elpasolite Cs2KCoF6: theory against experiment

Lattice constant a: calculated: r2SCAN 8.986 Å | experiment: 8.998 Å (cubic elpasolite); 8.97 Å (powder, X-ray diffraction)